DFT results

Compound	Space group	Case	Theory	Remark	Result	observed
alpha-ferric oxide	R-3c, rhombohedral	(10-17) surface	r2SCAN+U	-	surface energy 1.5 J m⁻²	Fe2O3 (R-3c): mean surface energy 1.35 J/m² (300 K)
BaTl2	P6_3/mmc, hexagonal	-	optB86b-vdW	-	ρ 8.91 g/cm^3; ΔE vs. competing phases -47 meV/atom; electronic DOS g(EF) 0.15 per eV per atom	-
ε-iron monosilicide	P2_13, cubic	temperature: 300	Boltzmann equation in PET-OMat, on a structure that the potential relaxed and DFT didn't	without scattering by electrons or spins	lattice contribution to the thermal conductivity along b at 300 K (Boltzmann transport, ML interatomic potential) 17.34 W/m·K; κL along c at 300 K (MLIP-BTE) 17.34 W/m·K	thermal conductivity 10.1 W/(m K) (293 K)
BaLi4Pd2	P4_2/mnm, tetragonal	(201) surface	DFT (r2SCAN)	-	surface energy 0.6 J m⁻²	-
GeLi2MgS4	I-4, tetragonal	-	G₀W₀@r2SCAN (with r2SCAN's spin-orbit coupling added)	-	calculated spin-orbit-corrected G0W0 minimum direct gap 5.11 eV; calculated direct QP gap minus fundamental QP gap (G_0W_0, SOC included) 0.12 eV	-
CuSiTa	Pnma, orthorhombic	gap: HSE06	Meep, on r2SCAN	-	mask's best-focus shift between two pitches 5.4 nm; image contrast of the mask's dense lines 95.3 %	-
Sc3CoSi3	C2/m	-	DFT (r2SCAN)	-	ρ 3.97 g/cm^3; ΔE vs. competing phases -4 meV/atom; cohesive energy (E_coh) 5.24 eV per atom; electronic DOS g(EF) 0.44 per eV per atom	-
Cu2MgGeTe4	I-42m	-	AMSET without the carriers' screening of phonons (r2SCAN's bands fitted to HSE06's, with spin-orbit coupling)	-	fraction of hole scattering due to polar phonons in the pure crystal at 600 K 86 %; thermoelectric power factor (PF) anisotropy ratio, best/worst axis, with hole doping optimized for the best axis (AMSET, T = 600 K) 1.0; AMSET best-axis power factor S²σ at optimal hole doping at 600 K 34.9 μW/(cm K²); p-type conductivity at p = 10¹⁹ cm⁻³ and 600 K (AMSET) 156 S/cm; AMSET-calculated mobility at 600 K for a hole concentration of 10¹⁹ cm⁻³ 97 cm²/Vs	-
vanadium	Pm-3n, cubic	-	r2SCAN+rVV10	-	bulk modulus K 195 GPa	V (bcc, Im-3m): bulk modulus 160 GPa
Nb2Ru3Zn	Cmmm, orthorhombic	-	DFT (r2SCAN)	-	root-mean-square band velocity at EF 5.00 10⁵ m/s; unscreened plasma frequency along a 3.04 eV; b-axis plasma energy ħω_p 2.64 eV; intraband plasma frequency for c-axis polarisation 3.72 eV	-
Hf4BN3	R-3m	(01-18) surface	DFT (r2SCAN)	-	WF 2.9 eV	-
orthorhombic MgGeN2	Pna21	(100) surface	r2SCAN+rVV10	-	surface energy 2.0 J m⁻²	-
GaTe3Y4	P2/c, monoclinic	-	r2SCAN+rVV10	-	redness minus yellowness (a* − b*) -7.1	-
aluminum monoselenide	P6_3/mmc, hexagonal	-	optB86b-vdW	-	formation enthalpy -0.7 eV per atom	-
pseudocubic cadmium indium selenide	-	-	r2SCAN+rVV10	-	G 17 GPa; modulus of elasticity 44 GPa	-
γ-nickel orthosilicate	-	-	Meep, on r2SCAN+U with the gap of HSE06	-	wire-grid ER (193 nm) 13.7 dB; TM transmittance of the wire grid at 193 nm 47 %	-
tetragonal trirutile CrO6Ta2	-	-	Meep, on r2SCAN with the gap of HSE06	-	extinction ratio of the wire-grid polariser at a wavelength of 248 nm 6.3 dB; wire-grid transmission for the passed polarisation at 248 nm 80 %	-
YBi(PO4)2	I-4m2	-	Boltzmann equation in r2SCAN	-	proportion of κL due to wave-like phonon tunnelling at 300 K (Boltzmann equation, r2SCAN) 3.58 %; ratio of maximum to minimum directional lattice thermal conductivity at 300 K from the Boltzmann transport equation with the r2SCAN functional 1.54; lowest principal lattice thermal conductivity at 300 K from the phonon Boltzmann equation with r2SCAN force constants 6.03 W/m·K; average phonon linewidth-to-frequency ratio at 300 K from the Boltzmann transport equation with r2SCAN 1.35 %; directionally averaged lattice thermal conductivity κL at 300 K from the r2SCAN phonon BTE 7.11 W/m·K; average lattice thermal conductivity at 300 K for a grain size of 20 nm (r2SCAN) 3.13 W/m·K	-
V-phase AlSc2Si2	-	-	DFT (r2SCAN)	-	ħω_p (r²SCAN) 3.33 eV; r2SCAN resistivity of a square wire of width 8 nm at 300 K 45.3 μΩ·cm; electron-phonon resistivity at 77 K in the Ziman approximation 2.36 μΩ·cm; Drude momentum relaxation time at T = 300 K calculated with r²SCAN 16.5 fs; r2SCAN relative temperature coefficient of the electron-phonon resistivity, d(ln ρ)/dT, at 300 K 0.408 % per K; resistivity anisotropy ρ_max/ρ_min (r2SCAN) 1.20	-
CuKTe	P6_3/mmc, hexagonal	-	Boltzmann equation in r2SCAN+rVV10	-	ratio of maximum to minimum directional lattice thermal conductivity at 300 K from the Boltzmann transport equation with the r2SCAN functional 3.10; lowest principal lattice thermal conductivity at 300 K from the phonon Boltzmann equation with r2SCAN force constants 1.28 W/m·K; mean phonon Γ/ω (r2SCAN+vdW, 300 K) 2.1 %; directionally averaged lattice thermal conductivity κL at 300 K from the r2SCAN phonon BTE 3.08 W/m·K	-
B6As	R-3m	(0001) surface	r2SCAN+rVV10	may be polar	surface energy 3.1 J m⁻²	-
B2 ScAl	Pm-3m	(210) surface	r2SCAN+rVV10	-	WF 3.7 eV	-
AlCuS4Zn2	I-42m, tetragonal	-	strained cells' levels (r2SCAN, without spin-orbit coupling)	-	conduction-band deformation potential 6.6 eV	-
As2CuGa3Te2	P-4m2, tetragonal	(100) surface	r2SCAN+rVV10	may be polar	surface energy 0.7 J m⁻²	-
Hf2Se3	Cc, monoclinic	-	r2SCAN, at 300 K with vibrations	-	r2SCAN volume at 300 K including vibrational effects 22.81 Å³/atom	-
TlAgO2	R-3m	-	r2SCAN+rVV10	-	formation enthalpy -0.6 eV per atom	-
CMoNb	Fdd2, orthorhombic	-	DFT (r2SCAN)	-	formation enthalpy -0.4 eV per atom	-
CNb2Ti	Cmmm, orthorhombic	-	DFT (r2SCAN)	-	volume 15 Å³/atom	-
As2Ca4S	I-42d, tetragonal	-	hybrid DFT (HSE06)	-	calculated electronic band gap 2.4 eV	-
chalcopyrite copper gallium telluride	I-42d, tetragonal	-	Boltzmann equation in r2SCAN	-	proportion of κL due to wave-like phonon tunnelling at 300 K (Boltzmann equation, r2SCAN) 1.00 %; ratio of maximum to minimum directional lattice thermal conductivity at 300 K from the Boltzmann transport equation with the r2SCAN functional 1.00; lowest principal lattice thermal conductivity at 300 K from the phonon Boltzmann equation with r2SCAN force constants 11.82 W/m·K; average phonon linewidth-to-frequency ratio at 300 K from the Boltzmann transport equation with r2SCAN 1.00 %; r2SCAN direction-averaged lattice thermal conductivity κL at 300 K 11.8 W/m·K	thermal conductivity 0.064 W/(cm K) (chalcopyrite)
CsHoO8P2Rb2	P-3m1, trigonal	-	DFT (r2SCAN)	-	formation enthalpy -2.8 eV per atom	-
wurtzite-stannite Cu2CdGeS4	Pmn21	-	DFT (r2SCAN)	without LO-TO splitting	highest-frequency Γ mode without LO–TO splitting 387 cm-1	highest zone-centre phonon 388 cm⁻¹ (powder, 295 K, micro-Raman)